Calculated properties

crystal, space group, case, method, remark, result, measured
α-Ga2O3, R-3c, "(0001) surface, 4.5 Å film", r²SCAN, -, electron affinity χ 3.44 eV, Ga2O3 (β): electron affinity 4 eV (bulk)
Ti₂CN, R3̄m, "(101̄0)-oriented surface, film 3.5 angstroms in thickness", PBEsol, doubtful: it includes the strain energy of another functional's geometry, surface energy γ 3.01 J/m2, -
LaPt₅, P6/mmm, -, SCAN, -, density of electronic states g(E) within roughly 0.4 eV on either side of the Fermi level 0.627 states/eV per atom, -
Ti₂GeO₆, C222, -, HSE06, doubtful: it includes the strain energy of another functional's geometry, enthalpy of mixing ΔH_mix from the P6222 end members TiO₂ and GeO₂ -19.00 meV atom⁻¹, -
Hf₂ZrC₂N, P3m1, "Sn_Hf (next to 6 C), 25% Sn doping, +2.4% biaxial strain in the (0001) plane", WC, -, density of electronic states g(E) within roughly 0.4 eV on either side of the Fermi level 0.228 states/eV per atom, -
Ge₂STe, R3m, "N_S, with 14.3% nitrogen", rev-vdW-DF2, -, a 3.973 Å; unit cell dimension c 20.64 Å; average of the 3 shortest interatomic distances from the doping site 1.972 Å; per-atom volume change ΔV/V0 -1.404 %, -
Ga₂TeSe, P3̄m1, "2D sheet, 3-layer-thick film", PBE+D3, -, calculated energy gap 0.84 eV, "GaTe0.5Se0.5 (alloy, monoclinic, C2/m): band gap 1.8 eV (nanostructure, photoluminescence)"
ZnSnBr₆, R3, "2D sheet, 3-layer-thick film", LDA, doubtful, VBM depth below vacuum 7.27 eV, -